crystal; space group; case; functional; remark; result; observed
CsK2CdF5; #71; neutral K self-interstitial (K_i), supercell size: 36 atoms; HSE06; -; "computed largest energy gap near the Fermi level 6.138 eV; computed energy gap between occupied and unoccupied states 0.000 eV"; -
Te4O9; #148; -; r2SCAN; -; "computed largest energy gap near the Fermi level 2.786 eV; computed energy gap between occupied and unoccupied states 2.786 eV"; -
AgNCO; P21/m; neutral C vacancy, 32-atom cell; DD-r2SCANH; doubtful; computed largest energy gap near the Fermi level 2.931 eV; -
scheelite-type ScVO4; -; -; HSE06; -; "computed largest energy gap near the Fermi level 3.979 eV; computed energy gap between occupied and unoccupied states 3.979 eV"; ScVO4 (I41/amd): optical gap = 3.49 eV (77 K, lowest band of the luminescence excitation spectrum)
Ac2O3; #164; -; DSH; -; "computed largest energy gap near the Fermi level 6.122 eV; computed energy gap between occupied and unoccupied states 6.122 eV"; -
Al6Ge5; #167; substitutional Zn on the Al site (Zn_Al), substitution level 1/24; r2SCAN; -; "computed largest energy gap near the Fermi level 0.584 eV; computed energy gap between occupied and unoccupied states 0.000 eV"; -
RbTlClBr; #123; -; DD-r2SCANH; -; "computed largest energy gap near the Fermi level 5.010 eV; computed energy gap between occupied and unoccupied states 5.010 eV"; -
fergusonite YNbO4; -; substitutional vanadium on the Y site, substitution level 1/8; DD-RSH-CAM; -; "computed largest energy gap near the Fermi level 6.108 eV; computed energy gap between occupied and unoccupied states 6.108 eV; total spin magnetic moment of the cell 2 Bohr magnetons; largest single-site spin moment (m_max) 1.740 Bohr magnetons"; undoped YNbO4 (monoclinic fergusonite, C2/c): band gap = 4.55 eV (powder, UV-vis diffuse reflectance)
ScAgV2O7; #5; substitutional Nb on the vanadium site (Nb_V), substitution level 1/6; WC; -; "computed largest energy gap near the Fermi level 2.130 eV; computed energy gap between occupied and unoccupied states 2.130 eV"; -
KAgCdS2; P2/c; neutral Cd interstitial, 30-atom cell; EV93; -; "computed largest energy gap near the Fermi level 1.273 eV; computed energy gap between occupied and unoccupied states 1.273 eV"; undoped KAgCdS2 (alloy, P-3m1): band gap = 1.92 eV (diffuse reflectance)
chalcopyrite MgGeP2; -; substitutional Ag on the Mg site (Ag_Mg), substitution level 1/10; AM05; -; "computed largest energy gap near the Fermi level 1.110 eV; computed energy gap between occupied and unoccupied states 0.000 eV"; undoped MgGeP2 (sphalerite, F-43m): band gap = 2.0 eV
Ba7Tl12Zn2S14; #1; pair in the close arrangement; HSE06; -; "computed largest energy gap near the Fermi level 2.195 eV; computed energy gap between occupied and unoccupied states 2.195 eV"; -
CdHgZn2S4; #6; -; HSE06; -; "computed largest energy gap near the Fermi level 1.834 eV; computed energy gap between occupied and unoccupied states 1.834 eV"; -
LiCu2SbSe4; #121; substitutional Sn on the Sb site (Sn_Sb), substitution level 1/4; HSE06; doubtful; computed largest energy gap near the Fermi level 0.893 eV; -
α-SrCN2; -; substitutional Ge on the N site (Ge_N) (site 1 of 2), substitution level 1/16; HSE12; -; "computed largest energy gap near the Fermi level 1.814 eV; computed energy gap between occupied and unoccupied states 1.409 eV; total spin magnetic moment of the cell 1 Bohr magnetons; largest single-site spin moment (m_max) 0.108 Bohr magnetons"; -
CuBC4N4; #215; substitutional Bi on the C site (Bi_C), substitution level 1/16; HISS; doubtful: the result may have an error that comes from the set-up or the analysis; computed largest energy gap near the Fermi level 1.715 eV; -
ZnGa2Se4; #111; substitutional Al on the Ga site (Al_Ga), substitution level 1/8; r2SCAN; -; "computed largest energy gap near the Fermi level 1.764 eV; computed energy gap between occupied and unoccupied states 1.764 eV"; undoped ZnGa2Se4 (phase not stated): band gap = 2.2 eV (298 K, approximate value)
ScIn3Al4N8; #5; substitutional C on the N site (C_N) (site 1 of 4), substitution level 1/16; HSE06; -; "computed largest energy gap near the Fermi level 1.088 eV; computed energy gap between occupied and unoccupied states 0.883 eV; total spin magnetic moment of the cell 1 Bohr magnetons; largest single-site spin moment (m_max) 0.416 Bohr magnetons"; -
Mg2CdHgSe4; #1; substitutional Ga on the Hg site (Ga_Hg), substitution level 1/4; r2SCAN+D4; -; "computed largest energy gap near the Fermi level 1.465 eV; computed energy gap between occupied and unoccupied states 0.000 eV"; -
MgSn2O5; #36; -; RS-DDH; -; "computed largest energy gap near the Fermi level 4.692 eV; computed energy gap between occupied and unoccupied states 4.692 eV"; -
rutile TiO2; -; substitutional Lu on the Ti site (Lu_Ti), substitution level 1/8; AM05; -; "computed largest energy gap near the Fermi level 2.023 eV; computed energy gap between occupied and unoccupied states 0.000 eV"; undoped TiO2 (rutile, P42/mnm): band gap = 3.05 eV (crystalline)
Ba3W2O9; #167; -; r2SCAN; -; "computed largest energy gap near the Fermi level 3.934 eV; computed energy gap between occupied and unoccupied states 3.934 eV"; -
Sb3O4Cl; P2/c; neutral O vacancy (2-fold site), 32-atom cell; r2SCAN; -; "computed largest energy gap near the Fermi level 2.247 eV; computed energy gap between occupied and unoccupied states 2.247 eV"; -
Pb3CdSe3Te; #160; neutral antisite Te on the Se sublattice (Te_Se) (site 1 of 3), supercell size: 32 atoms; DD-RSH-CAM; -; "computed largest energy gap near the Fermi level 0.890 eV; computed energy gap between occupied and unoccupied states 0.890 eV"; -
In5Al3As6Sb2; P1; neutral Sb-on-In antisite (site 5 of 5), 32-atom cell; PBE0; -; "computed largest energy gap near the Fermi level 0.809 eV; computed energy gap between occupied and unoccupied states 0.809 eV"; -
InGa5AsSb5; #156; substitutional P on the Sb site (P_Sb) (site 1 of 5), substitution level 1/20; PBE0-1/3; -; "computed largest energy gap near the Fermi level 1.077 eV; computed energy gap between occupied and unoccupied states 1.077 eV"; -
Zn2SnSiN4; #31; substitutional Ga on the Si site (Ga_Si), substitution level 1/4; MS-B86bl; -; "computed largest energy gap near the Fermi level 1.225 eV; computed energy gap between occupied and unoccupied states 0.000 eV"; -
dolomite-type BaB2SnO6; -; substitutional Bi on the Sn site (Bi_Sn), substitution level 1/4; HSE06; -; "computed largest energy gap near the Fermi level 3.248 eV; computed energy gap between occupied and unoccupied states 1.093 eV; total spin magnetic moment of the cell 1 Bohr magnetons; largest single-site spin moment (m_max) 0.213 Bohr magnetons"; -
CsKCdSn; #38; -; HSE06; -; "computed largest energy gap near the Fermi level 0.465 eV; computed energy gap between occupied and unoccupied states 0.465 eV"; -
Ca5CoO6; #12; neutral H in an interstitial position (H_i), supercell size: 36 atoms; LDA; doubtful; computed largest energy gap near the Fermi level 0.484 eV; -
Cu2CdGeS2Te2; C2; Cl substituting for Te, 1 in 8; HSE06; -; "computed largest energy gap near the Fermi level 0.989 eV; computed energy gap between occupied and unoccupied states 0.000 eV"; -
brownmillerite-type Ca2Al2O5; -; substitutional Ag on the Al site (Ag_Al) (6-fold site), dopant: Ag, 12.5%; HSE06; -; "computed largest energy gap near the Fermi level 2.750 eV; computed energy gap between occupied and unoccupied states 2.612 eV"; -